Computed values

With r²SCAN+rVV10, we obtain for C13H17BCl2N2 (Cc) a mean Bader charge on carbon atoms of 0.09 e, a mean Bader charge on hydrogen atoms of 0.05 e, a mean Bader charge on boron atoms of 2.02 e, a mean Bader charge on nitrogen atoms of -1.32 e and a mean Bader charge on chlorine atoms of -0.71 e.
Calculations on scandium gold telluride (Sc₇Au₂Te₂) (Imm2) with r²SCAN yield a spectral reflectance R(λ) at 450 nm of 35 %, a spectral reflectance R(λ) at 550 nm of 42 %, a spectral reflectance R(λ) at 633 nm of 47 % and a spectral reflectance R(λ) at 650 nm of 48 %.
Measurements on Cs3NdCl6 (Pbcm) find a volume of 36.60 Å³/atom (diffraction). With r²SCAN+rVV10, we obtain for Cs3NdCl6 (Pbcm) a V/N of 35 A^3/atom.
With r²SCAN, we obtain for B₁₀Ba₂H₂Na₂O₁₉ (C2) an electron effective mass along the b axis of 0.56 m_0, an effective electron mass at 9° to the [101] direction of 0.68 m_0 and an effective electron mass at 3° to the [101̄] direction of 0.78 m_0.
With r²SCAN, we obtain for La3Pt4Si2 (C2/m) a bulk modulus of 112 GPa.
With r²SCAN, we obtain for rubidium zinc ruthenium fluoride (Rb₂Zn₃RuF₁₂) (R3̄m) a mean combined spin moment of each Ru atom and the polarization it induces of 2 μ_B.
Calculations on the La-In-Sn compound LaIn₆Sn (Cmmm) with r²SCAN yield a DOS at the Fermi level (SOC included) of 0.52 per eV per atom.
With r²SCAN, we obtain for the Sc-Ti-Mo compound ScTi₂Mo (P4/mmm) a V/N of 19 A^3/atom.
With r²SCAN, we obtain for rubidium calcium iridium hydride (RbCaIrH₆) (F4̄3m) an electron occupation of the 4p subshell per rubidium atom of 6.0, an occupied Rb 4p band center relative to the valence band maximum of -8.84 eV, an electron occupation of the 5d subshell per iridium atom of 8.2, an occupied Ir 5d band center relative to the valence band maximum of -1.06 eV, an electron occupation of the 1s subshell per hydrogen atom of 1.3 and an occupied H 1s band center relative to the valence band maximum of -2.16 eV.
With r²SCAN, we obtain for Cs2RbBiF6 (Fm-3m) a Cs-site Vzz of 0.00 ×10²¹ V/m², a Rb-site Vzz of 0.00 ×10²¹ V/m², a Bi-site Vzz of 0.00 ×10²¹ V/m², a F-site Vzz of 3.02 ×10²¹ V/m² and a ηQ(F) of 0.00.
Calculations on B₂CrO₆Zn (R3̄) with r²SCAN+U yield an effective mass of electrons of 1.60 m_0.
Calculations on CsAg(SeO4)2 (C2/m) with r²SCAN yield an average atomic basin volume of cesium from Bader analysis of 36.2 Å³, an average atomic basin volume of silver from Bader analysis of 15.7 Å³, an average atomic basin volume of selenium from Bader analysis of 8.2 Å³ and an average atomic basin volume of oxygen from Bader analysis of 16.1 Å³.
With r²SCAN+rVV10, we obtain for C12H13BN8 (P21) an average atomic basin volume of carbon from Bader analysis of 10.3 Å³, an average atomic basin volume of hydrogen from Bader analysis of 5.6 Å³, an average atomic basin volume of boron from Bader analysis of 1.4 Å³ and an average atomic basin volume of nitrogen from Bader analysis of 14.0 Å³.
Calculations on lanthanum iron boride (LaFe₄B₄) (P4₂/n) with r²SCAN yield a B-site Vzz of 1.10 ×10²¹ V/m², a ηQ(B) of 0.35, an absolute value of eQV_zz/h at the boron nucleus of 1.08 MHz and a highest nuclear quadrupole resonance frequency of boron of 0.550 MHz.
Calculations on Nb5Si3N (P63/mcm) with r²SCAN yield a ρλ along the worst axis of 25.4 ×10⁻¹⁶ Ω m².
Calculations on LaP3O9 (C2221) with r²SCAN yield an electron occupation of the 2p subshell per oxygen atom of 4.9 and an occupied O 2p band center relative to the valence band maximum of -2.90 eV.
Calculations on CoPtTeO6 (P42nm) with r²SCAN+U yield an electron occupation of the 5p subshell per tellurium atom of 1.3, an occupied Te 5p band center relative to the valence band maximum of -6.70 eV, an electron occupation of the 2p subshell per oxygen atom of 5.0 and an occupied O 2p band center relative to the valence band maximum of -4.01 eV.
Calculations on the Mn-Ir-Ga compound Mn₃Ir₄Ga (Pmmm) with r²SCAN yield a calculated E_gap of 0.0 eV.
With r²SCAN, we obtain for the Ba-Pd-Pt compound Ba₂PdPt (P2₁/m) an unscreened Drude ħω_p of 1.69 eV, a lowest principal unscreened plasma frequency of 1.38 eV, a ħω of the lowest plasmon of 6.01 eV, a total solar absorptance of an opaque surface of 55 %, a visible light transmittance of a 10 nm film of 37 % and a hyperbolic window width of 0.00 eV.
Calculations on Rb2Pd4U6S17 (P4/mnc) with r²SCAN yield a me* in the ab plane of 3.1 m_0 and an electron mass parallel to the c-axis of 4.6 m_0.
Calculations on the Mg-Rh-Al compound MgRh₂Al (P4/mmm) with r²SCAN yield an electron occupation of the 4d subshell per rhodium atom of 8.7, a normalized first moment of the occupied Rh 4d projected density of states about EF of -2.32 eV, an electron occupation of the 3p subshell per aluminum atom of 2.1 and a normalized first moment of the occupied Al 3p projected density of states about EF of -3.70 eV.
Calculations on zirconium gold carbide (Zr₃AuC) (Cmcm) with r²SCAN yield a DOS at the Fermi level (SOC included) of 0.54 per eV per atom.
Calculations on the Pd-Au-Zn compound Pd₂Au₅Zn₅ (C2/m) with r²SCAN yield an unscreened Drude ħω_p of 6.87 eV, a lowest principal unscreened plasma frequency of 6.08 eV, a plasmonic figure of merit −ε′/ε″ at 633 nm of 2.3, a total solar absorptance of an opaque surface of 21 %, a visible light transmittance of a 10 nm film of 43 % and a hyperbolic window width of 0.00 eV.
With r²SCAN+rVV10, we obtain for La4Br5Cl (C2/m) a bulk modulus of 32 GPa.